A-type Pr2O3
functional: revPBE
average volume per atom: 17 A^3/atom
expt.: Pr2O3 (P321): volume = 15.40 Å³/atom (diffraction)

zinc-blende CdS [F-43m]
functional: optB86b-vdW
average volume per atom: 25 A^3/atom
expt.: volume = 24.81 Å³/atom (diffraction)